DFT results

| Crystal | Space group | Case | experimental value | Method | Remark | Result |
|---|---|---|---|---|---|---|
| Rh$_3$ReAs$_4$ | Pm | (001)-plane biaxial strain: +2% | - | HSEsol | - | density of states within about 0.2 eV of the Fermi level 0.356 states/eV per atom; energy relative to the unstrained cell 10.88 meV/atom; mean in-plane stress, positive in tension 5.801 GPa |
| MgSn2P2 | Cmc21 | - | - | r2SCAN | doubtful: the gap is so narrow that the bands may be crossed or inverted | calculated smallest direct gap 0.479 eV |
| ordered WReS$_{2.5}$Te$_{1.5}$ | P3m1 | - | - | r²SCAN+D3(BJ) | - | volume 20.0 Å³/atom |
| zinc germanium diphosphide | Pmm2 | - | ZnGeP2 (chalcopyrite, I-42d): refractive index 3.1 (mid-infrared) | EV93 | - | onset of strong absorption (10 per μm) 2.029 eV; reflectance at 589 nm 31.90 %; refractive index at 589 nm 3.518; extinction coefficient at 589 nm 0.500; refractive index at 193 nm 1.553; extinction coefficient at 193 nm 2.563 |
| LaLuAl$_2$O$_6$ | P4/mmm | at 6 GPa | - | r2SCAN | doubtful | hole mass (harmonic mean over directions) 0.860 m_e |
| digadolinium carbide | R$\bar{3}$m | uniaxial [0001] strain of -2% | - | PBEsol | - | lattice constant a 3.598 Å; lattice constant c 17.92 Å; density 8.097 g/cm³; mean distance to the nearest neighbour 2.467 Å; shortest distance from C to its first shell of neighbours 2.467 Å; longest distance from C to its first shell of neighbours 2.467 Å |
| magnesium thioindate | I422 | at 4 GPa | MgIn2S4 (Fd-3m) at ambient pressure: volume 21.80 Å³/atom (diffraction) | PET-OMat-S (machine-learned potential) | - | volume 21.4 Å³/atom |
| NaZnSb | P4/nmm | +1.5% biaxial strain in the (001) plane | unstrained NaZnSb (P4/nmm): volume 24.61 Å³/atom (diffraction) | PBEsol | - | volume 24.3 Å³/atom |
| NbTi$_2$SSe$_5$ | P3m1 | - | - | rev-vdW-DF2 | - | density of states within about 0.2 eV of the Fermi level 0.460 states/eV per atom |
| elemental ruthenium | - | (0001)-plane biaxial strain: -0.8% | unstrained Ru (P63/mmc): volume 13.57 Å³/atom (diffraction) | SCAN | - | volume 13.2 Å³/atom |
| ZrNb2ReS8 | P3m1 | +6.75% shear deformation between [1-100] and [11-20] | - | r²SCAN+D3(BJ) | - | density of states within about 0.4 eV of the Fermi level 0.512 states/eV per atom; energy relative to the unstrained cell 11.05 meV/atom; shear stress 2.973 GPa |
| GaBAs$_2$ | P$\bar{4}$m2 | - | - | r2SCAN | - | volume 18.0 Å³/atom |